{"formula": "MnFe2Co", "sg": "Cmmm", "case": "biaxially strained by +1.5% in the (100) plane", "xc": "MEAM (force field)", "ΔE vs. the undeformed cell [meV/atom]": 2.580, "⟨σ_∥⟩ (tension positive) [GPa]": 2.393}
{"formula": "PtSeTe", "sg": "P3m1", "case": "pressure: 1 GPa", "xc": "optB88-vdW", "DOS at E_F [states/eV per atom]": 0.346}
{"formula": "WGeSi", "sg": "I4mm", "xc": "PET-MAD-S 1.6 (machine-learned potential)", "lowest zone-center optical phonon frequency (negative if imaginary) [cm-1]": 188.4}
{"formula": "Cd2SeTe", "sg": "C222", "case": "C222 order", "xc": "PET-OMAD-S (machine-learned potential)", "ΔH_f [eV atom⁻¹]": -0.46}
{"formula": "BaHgF4", "sg": "R-3m", "case": "pressure: 2 GPa", "xc": "PBE0@PBE", "calculated band-gap energy [eV]": 5.16}
{"formula": "MnP-type FeP", "lab value": "formation enthalpy -117 kJ/mol (298 K)", "xc": "PBEsol", "ΔH_f [eV atom⁻¹]": -0.71}
{"formula": "ZrS2", "sg": "P-3m1", "case": "-1% biaxial strain in the (0001) plane", "xc": "PBE+D3(BJ)", "electron effective mass m* [mₑ]": 0.51}
{"formula": "In3GaP4", "sg": "Amm2", "lab value": "In0.75Ga0.25P (P63mc): band gap 1.6 eV (nanostructure, 10 K, photoluminescence assigned to band-to-band emission)", "xc": "GW (G0W0@PBE)", "calculated band-gap energy [eV]": 1.22}